Within r2SCAN, fluorite-type PtSn<sub>2</sub> in Fm-3m, no. 225 is found to have a mean atomic volume of 23 Å3/atom. In experiments on PtSn2 (Fm-3m), the volume is 22.25 Å³/atom (diffraction).
RbMgAsBrCl5 in P1 was studied in r2SCAN, where its mean atomic volume equals 31 Å3/atom.
Li<sub>2</sub>Pd<sub>3</sub>Zn in P4/mmm, no. 123 was studied in r2SCAN+SOC, where its mean atomic volume equals 13 Å3/atom.
Ba<sub>4</sub>SrAu<sub>2</sub>S<sub>8</sub> in I4/mmm, no. 139 was studied in r2SCAN, where its mean atomic volume equals 27 Å3/atom.
fluorite-type SrCl<sub>2</sub> in Fm-3m, no. 225 (uniaxial [110] strain of -1.6%) was studied in MACE-MPA-0+D3(BJ) (machine-learned potential), where its mean atomic volume equals 28 Å3/atom. Measurements on unstrained SrCl2 (Fm-3m) find a volume of 28.23 Å³/atom (diffraction).
Within PET-OMat-S (machine-learned potential), Ti<sub>3</sub>ZnIn<sub>2</sub> in P4/mmm, no. 123 is found to have a mean atomic volume of 18 Å3/atom.
ordered Mg<sub>0.5</sub>Cd<sub>0.5</sub>O in I-42d, no. 122 (under an applied pressure of 12 GPa) was studied in MS-PBEl, where its mean atomic volume equals 12 Å3/atom.
Nb<sub>2</sub>MoRu<sub>4</sub>Ag in P4/mmm, no. 123 was studied in LDA, where its mean atomic volume equals 15 Å3/atom.
AlB2P2As in Imm2 (at 7.5 GPa) was studied in SevenNet-0 (machine-learned potential) (remark: doubtful: it relaxed to a cell whose proportions differ from the given one's by over 8%), where its mean atomic volume equals 14 Å3/atom.
Hf<sub>3</sub>Ni<sub>6</sub>Zn<sub>2</sub>Ga in Immm, no. 71 was studied in r2SCAN, where its mean atomic volume equals 14 Å3/atom.
GeSi<sub>5</sub> in I-4m2, no. 119 (under an applied pressure of 3 GPa) was studied in LDA, where its mean atomic volume equals 20 Å3/atom.
Within MACE-MPA-0 (machine-learned potential), SrAl<sub>2</sub>O<sub>4</sub> in C2, no. 5 is found to have a mean atomic volume of 14 Å3/atom. Experimentally, SrAl2O4 (P21) has a volume of 13.71 Å³/atom (diffraction).
ordered Hg<sub>0.5</sub>Zn<sub>0.5</sub>Se in I-42d, no. 122 (under an applied pressure of 4.5 GPa) was studied in r2SCAN+D4+SOC, where its mean atomic volume equals 24 Å3/atom.
ordered Mg<sub>0.5</sub>Zn<sub>0.5</sub>O in Pmc2<sub>1</sub>, no. 26 was studied in r2SCAN+D3(BJ)-ATM, where its mean atomic volume equals 12 Å3/atom.
Within r2SCAN, B<sub>4</sub>NP<sub>3</sub> in P3m1, no. 156 is found to have a mean atomic volume of 10 Å3/atom.
FeRh<sub>3</sub>Al<sub>2</sub> in P4/mmm, no. 123 (uniaxial [100] strain of +3%) was studied in r2SCAN, where its mean atomic volume equals 13 Å3/atom.
B2 NiMn in Pm-3m, no. 221 was studied in LDA, where its mean atomic volume equals 11 Å3/atom. Experiment gives it a volume of 13.23 Å³/atom (diffraction).
YAg<sub>3</sub>Ge in P4mm, no. 99 was studied in PBEsol, where its mean atomic volume equals 20 Å3/atom.
Within PBEsol, WCo<sub>3</sub>Al<sub>2</sub> in P4/mmm, no. 123 (+0.75% (001) biaxial strain) is found to have a mean atomic volume of 12 Å3/atom.
Na2ZrF6 in P-31m was studied in r2SCAN+D3(BJ), where its mean atomic volume equals 14 Å3/atom. Experiment gives Na2ZrF6 (P21/c) a volume of 13.34 Å³/atom (diffraction).
Li2CaMgBr5Cl in P1 was studied in optB88-vdW, where its mean atomic volume equals 26 Å3/atom.
Eu<sub>3</sub>Sn<sub>2</sub>Se<sub>2</sub>Te<sub>3</sub> in R3m, no. 160 was studied in PBEsol, where its mean atomic volume equals 30 Å3/atom.
L21 YPd<sub>2</sub>In was studied in MS2, where its mean atomic volume equals 19 Å3/atom.
Within PBEsol, Zn<sub>2</sub>As<sub>2</sub>O<sub>7</sub> in C2/m, no. 12 is found to have a mean atomic volume of 12 Å3/atom. Experimentally, Zn2As2O7 (C2/c) has a volume of 12.13 Å³/atom (240 K, diffraction).